Crystal; Space group; Case; experiment; Theory; Remark; Result
trigonal Hf2Mo; P-3m1, trigonal; -; -; DFT-HSE06; -; E_f 0.1 eV atom⁻¹
tetragonal Al8Si; I4/mmm, tetragonal; -; -; PET-MAD-S 1.6 (machine-learned potential); -; compression modulus 88 GPa
zincblende magnesium selenide; F-43m, cubic; under 1 GPa; MgSe (zinc blende, F-43m) at ambient pressure: band gap 4.05 eV (300 K); DFT-HSE06; -; computed min. direct gap 3.746 eV
tetragonal Co2TiSi2; I4/mmm, tetragonal; -; -; DFT (LDA); -; mean atomic volume 12 Å³ per atom
Mg2Rh; C2/m; -; -; OFR2; -; mean atomic volume 17 Å³ per atom
Pb2Zn2SSe3; R3m; -; -; r2SCAN+rVV10; -; E_f -0.6 eV atom⁻¹
Mo2S2SeTe; Cm; +1% biaxial strain in the (100) plane; -; SG4; -; computed min. direct gap 1.180 eV
anatase HfO2; I41/amd; at 12 GPa; HfO2 (P21/c) at ambient pressure: highest zone-centre phonon 773 cm⁻¹ (Raman scattering); optB88-vdW; without LO-TO splitting; highest Γ-point phonon frequency 709 cm^-1
ZrTaSi2; P21/m; -; -; DFT-PBEsol; -; computed E_g 0.0 eV
tetragonal SrMgPdSi2; I-4m2, tetragonal; -; -; PET-OMat-S (machine-learned potential); -; E_f -0.5 eV atom⁻¹
cubic sodium hexafluoroplatinate(IV) (Na2PtF6); Fm-3m, cubic; -; -; DFT-HSE06; -; mean atomic volume 14 Å³ per atom
antifluorite Be2Si; -; -; -; DFT (LDA); -; mean atomic volume 12 Å³ per atom
antifluorite dilithium oxide; -; +4.5% uniaxial deformation along [001]; -; r2SCAN+D4; -; "total energy per atom referenced to zero strain 10.52 meV atom⁻¹; uniaxial stress (+ tensile, − compressive) 9.382 GPa"
Cs2NaRhF6; Fm-3m; +3% biaxial strain in the (001) plane; -; DFT-HSE06; -; computed E_g 4.4 eV
rhombohedral GST-124 (GeSb2Te4); R3m, rhombohedral; -; GeSb2Te4 (alloy, R-3m): highest zone-centre phonon 172.5 cm⁻¹ (film, Raman scattering at 633 nm); rVV10; without LO-TO splitting; highest Γ-point phonon frequency 171 cm^-1
orthorhombic cobalt ditelluride (CoTe2); Pnnm, orthorhombic; -; -; DFT (LDA); -; electronic DOS in a window of about ±0.2 eV centered on the Fermi energy 0.871 states/eV per atom
hexagonal Ta3ZrN4; P-6m2, hexagonal; cell parameters taken from Ta3NbN4; -; DFT-PBEsol; -; "phonon-induced electrical resistivity parallel to the basal plane at 300 K 15.80 micro-ohm cm; c-axis resistivity due to electron-phonon scattering at 300 K 104.6 micro-ohm cm; electron-phonon coupling constant λ 0.239; electron mean free path λ (300 K) 15.47 nm"
rhombohedral zinc germanium dinitride (ZnGeN2); R-3m, rhombohedral; -; -; DFT-PBEsol; -; electron effective mass m* 0.43 m_e
hexagonal Ti6PtSn2; P-62m, hexagonal; -; -; DFT-PBEsol; without LO-TO splitting; highest Γ-point phonon frequency 270 cm^-1
cubic MgCaAuAg; F-43m, cubic; -; -; PET-OMat-S (machine-learned potential); -; mean atomic volume 22 Å³ per atom
cubic ordered Mg0.75Cd0.25S; P-43m, cubic; -; -; DFT-r2SCAN; -; mean atomic volume 23 Å³ per atom
baddeleyite-type NbNO; P21/c; -; NbNO (P21/c): band gap 2.1 eV (film); DFT-r2SCAN; -; computed E_g 2.0 eV
Hf2Pt2S2Te5Se; Cm; -; -; DFT-PBEsol; without LO-TO splitting; highest Γ-point phonon frequency 373 cm^-1
cubic NiAl7; Fm-3m, cubic; -; -; DFT-PBEsol; -; "aggregate compressional wave velocity V_P 7.173 km/s; transverse sound velocity v_t of the polycrystalline aggregate 4.024 km/s; Debye temperature (elastic) 541.4 K"